crystal	space group	system	theory	remark	result	measured
CrAl	Fd-3m	+1.5% biaxial strain parallel to (110)	PBEsol+DMFT	-	largest lasting moment of a d shell in the paramagnet 0.174 μB; largest instantaneous moment of a d shell 2.002 μB; mass enhancement of the quasiparticles 1.309	-
Rb2FeBr5	I4mm	-	r2SCAN	not the ground state	net magnetic moment 0.6 μB/atom	-
GaBi (gallium bismide)	Pm-3m	-	r2SCAN	-	volume 25 Å³/atom	-
Ag7Cu	Fm-3m	-	EAM (force field)	-	bulk modulus 112 GPa	-
HfTa5Si4	P4/m	-	optPBE-vdW	-	density of states within about 0.2 eV of the Fermi level 0.516 states/eV per atom	-
W (wolfram)	Pm-3n	uniaxial [110] strain of -1%	spline MEAM (force field)	-	volume 16 Å³/atom	unstrained W (Pm-3n): volume = 16.42 Å³/atom (diffraction)
Zr2NbSb	P4/mmm	-	PBEsol	-	formation energy -0.4 eV/atom	-
Ta2WMo6	C2/m	-	LDA (VWN)	-	density of states within about 0.2 eV of the Fermi level 0.514 states/eV per atom	-
Cd4SSe3	Pmm2	-	PBEsol	-	volume 27 Å³/atom	-
LaCu2AsP	Cmmm	-	r2SCAN	-	density 6.908 g/cm³; mean distance to the nearest neighbour 2.533 Å; lattice constant a 5.595 Å; lattice constant b 11.33 Å; lattice constant c 5.640 Å	-
FeCo4In5	P4/mmm	-	v2-sregTM	-	density of states within about 0.2 eV of the Fermi level 0.671 states/eV per atom; spin polarisation near the Fermi level -17.49 %; largest spin moment on one atom 2.310 μB	-
LaTlInYSe4	P2/m	-	PET-MAD-S 1.6 (machine-learned potential)	-	bulk modulus 39 GPa	-
In2Al2P3Sb	Cm	-	GAM	-	formation energy 0.1 eV/atom	-
Ta3Ru3Pd2	Pmmm	-2.25% biaxial strain parallel to (100)	MS-PBEl	-	density of states within about 0.2 eV of the Fermi level 0.701 states/eV per atom	-
CaTlInPbCl6	R3	-	HSE06	-	formation energy -1.5 eV/atom	-
KHgN3O6	R3	-	LDA	doubtful: it includes the strain energy of another functional's geometry	formation energy -0.9 eV/atom	-
Sr4Sb2S	I4/mmm	-	r2SCAN	-	calculated band gap 1.2 eV	-
AgNiIn2	P3m1	at 16 GPa	r2SCAN	doubtful: the k-mesh, or the interpolation on it, may be too coarse	density of states within about 0.2 eV of the Fermi level 0.417 states/eV per atom; mean Fermi velocity 6.674 10⁵ m/s	-
CaBi2O6	P-31m	-	HLE17	doubtful	hole mass (harmonic mean over directions) 4.370 m_e	-
CsIO3	R3m	-0.8% biaxial strain in the (0001) plane	PET-OMat-S (machine-learned potential)	without LO-TO splitting	highest zone-center phonon frequency 738 cm-1	-
Y2Ni3	Cmce	-	SevenNet-0 (machine-learned potential)	-	bulk modulus 100 GPa	-
AgH2OCl	Pmma	+2% biaxial strain in the (001) plane	r2SCAN	-	volume 14 Å³/atom	-
BaGa2GeO6	R3	ordered R3 structure with 67% unlike-atom pairs	r2SCAN	-	energy relative to the R-3 order with 67% unlike pairs 3.801 meV/atom	-
MgHfTiAg	P4mm	-	PET-MAD-S 1.6 (machine-learned potential)	without LO-TO splitting	highest zone-center phonon frequency 236 cm-1	-
IrNi5CuAu	Immm	-	r2SCAN	-	density of states within about 0.2 eV of the Fermi level 0.897 states/eV per atom; spin polarisation near the Fermi level -52.97 %; largest spin moment on one atom 0.753 μB	-
MgBeSi2P4	I-4	-	PBEsol	-	volume 19 Å³/atom	-
Ca4ZnS5	R-3m	-	r2SCAN	-	hole mass (harmonic mean over directions) 0.617 m_e	-
Re3PtS4Te4	R3m	-	PBEsol	-	volume 23 Å³/atom	-
BaMgSn2O6	R3	-	PBEsol	-	formation energy -2.2 eV/atom	-
YHfNO2	I2_12_12_1	under 5 GPa	PET-OMat-S+D3(BJ) (machine-learned potential)	-	volume 13 Å³/atom	-
cubic potassium chlorostannate	-	+1% biaxial strain parallel to (001)	r2SCAN	-	energy relative to the unstrained cell 0.226 meV/atom; mean in-plane stress, positive in tension 0.220 GPa	-
Ba4CdO5	I4/m	-	PBEsol	-	formation energy -2.2 eV/atom	-